Calculated properties

YCoGa₅ (P4/mmm, no. 123), (001) biaxial strain, ε = +4.5%
functional: DFT-PBE
lattice constant a: 4.418 Å
lattice constant c: 6.661 Å
density: 6.342 g/cm³
mean distance to the nearest neighbour: 2.676 Å
shortest distance from Co to its first shell of neighbours: 2.547 Å
longest distance from Co to its first shell of neighbours: 2.547 Å
measured: unstrained YCoGa5 (HoCoGa5-type tetragonal, P4/mmm): a = 4.213, c = 6.793 Å (single crystal, 296 K, single-crystal X-ray diffraction)